DFT results

[HSE06] MgGa [Cmmm, no. 65] (remark: doubtful: the k-mesh, or the interpolation on it, may be too coarse): average DOS within approximately ±0.4 eV of the Fermi level = 0.256 states/eV per atom
[rev-vdW-DF2] AuCoP [F-43m, no. 216]: net magnetic moment μ = 0.40 μB per atom
[r2SCAN+SOC] Ag2HgGeSe3Te [Cm], at 1 GPa: volume = 27.1 A^3/atom
[LMBJ] CdPSeS2 [C2/m, no. 12]: conduction-band effective mass = 0.35 mₑ
[LDA] In4SSeTe4 [Pm, no. 6], lattice fixed to that of Sb4SSeTe4: average DOS within approximately ±0.2 eV of the Fermi level = 0.245 states/eV per atom
[r2SCAN+D3(BJ)] beta-cristobalite SiO2 [I-42d], +4.5% biaxial strain in the (110) plane: volume = 15.7 A^3/atom [experiment: unstrained SiO2 (P3221): volume = 13.03 Å³/atom (diffraction)]
[GW (G0W0 from r2SCAN)] Cs2H2S [C2/c]: theoretical band gap Eg = 4.59 eV
[TM] ordered Mg0.5Zn0.5Cu [P4/mmm, no. 123]: theoretical band gap Eg = 0.00 eV
[PBEsol+D3(BJ)] Na2TlBiBr6 [R3, no. 146]: theoretical band gap Eg = 2.83 eV
[optB88-vdW] TiSn2Se6 [C2/m, no. 12]: volume = 26.0 A^3/atom
[r2SCAN] KRbTl2O2 [Cm]: conduction-band effective mass = 0.42 mₑ
[PBEsol] ZrAl2Si [I4/mmm, no. 139]: Debye temperature from elastic constants = 558.0 K
[r2SCAN] Sr2IrRhN2 [Pmmm, no. 47]: average DOS within approximately ±0.2 eV of the Fermi level = 0.315 states/eV per atom
[PBEsol] LaNi2Ge [R-3m, no. 166]: ρ(300 K) = 21.0 μΩ-cm
[r2SCAN] LaRhIn5 [P4/mmm, no. 123]: volume = 24.2 A^3/atom
[PBEsol] CsLi2AsBr6 [R-3, no. 148]: static dielectric constant = 9.9